Computed values

Ta$_2$AuZn [#123]
functional: r2SCAN
density of states within about 0.2 eV of the Fermi level: 0.530 states/eV per atom
mean Fermi velocity: 5.802 10⁵ m/s
Drude plasma energy (mean over directions): 5.926 eV
Drude plasma energy (in the basal plane): 6.673 eV
Drude plasma energy (along c): 4.038 eV
resistivity times mean free path, ρλ (mean over directions): 9.521 10⁻¹⁶ Ω m²

AlBNP [#25]
functional: r2SCAN
density of states within about 0.2 eV of the Fermi level: 0.150 states/eV per atom
mean Fermi velocity: 8.880 10⁵ m/s

AuAg$_3$ [#194]
functional: PBEsol+SOC
density of states within about 0.2 eV of the Fermi level: 0.306 states/eV per atom

HfZr$_3$Pd$_2$ [#99]
functional: LDA (VWN)
density of states within about 0.2 eV of the Fermi level: 0.707 states/eV per atom

Cu$_5$Sn [#155], in the unit cell of Cu$_5$Ge
functional: r2SCAN
density of states within about 0.2 eV of the Fermi level: 0.253 states/eV per atom
Drude plasma energy (mean over directions): 7.066 eV
Drude plasma energy (in the basal plane): 7.153 eV
Drude plasma energy (along c): 6.890 eV
resistivity times mean free path, ρλ (mean over directions): 9.790 10⁻¹⁶ Ω m²
resistivity times mean free path, ρλ (in the basal plane): 9.155 10⁻¹⁶ Ω m²

Ag$_2$Pt$_5$ [#139], in the unit cell of Ag$_2$Ru$_5$
functional: vdW-DF2
density of states within about 0.2 eV of the Fermi level: 1.129 states/eV per atom

HfTiSi [I4/mmm]
functional: GAM
density of states within about 0.2 eV of the Fermi level: 0.781 states/eV per atom
Drude plasma energy (mean over directions): 4.053 eV
Drude plasma energy (in the basal plane): 4.103 eV
Drude plasma energy (along c): 3.952 eV
resistivity times mean free path, ρλ (mean over directions): 11.38 10⁻¹⁶ Ω m²
resistivity times mean free path, ρλ (in the basal plane): 10.92 10⁻¹⁶ Ω m²

Ni$_6$SiSb [#123]
functional: TM
density of states within about 0.2 eV of the Fermi level: 0.540 states/eV per atom

ZnGeSb [#164]
functional: r2SCAN
density of states within about 0.2 eV of the Fermi level: 0.171 states/eV per atom

iron monoboride (FeB) [#63]
functional: HSE06
density of states within about 0.2 eV of the Fermi level: 0.300 states/eV per atom
spin polarisation near the Fermi level: -15.97 %
largest spin moment on one atom: 2.825 μB
observed: FeB (Pnma): ordered moment = 1.1 μB (for Fe, 4 K, magnetisation)

BaCu$_2$BP [#107], in the unit cell of BaIr$_2$BP
functional: PBEsol
density of states within about 0.2 eV of the Fermi level: 0.450 states/eV per atom
Drude plasma energy (mean over directions): 4.063 eV
Drude plasma energy (in the basal plane): 4.628 eV
Drude plasma energy (along c): 2.585 eV
resistivity times mean free path, ρλ (mean over directions): 15.91 10⁻¹⁶ Ω m²
resistivity times mean free path, ρλ (in the basal plane): 12.53 10⁻¹⁶ Ω m²

YRuAl [P-6m2], on the lattice of YRuGa
functional: WC
density of states within about 0.2 eV of the Fermi level: 0.648 states/eV per atom
mean Fermi velocity: 4.631 10⁵ m/s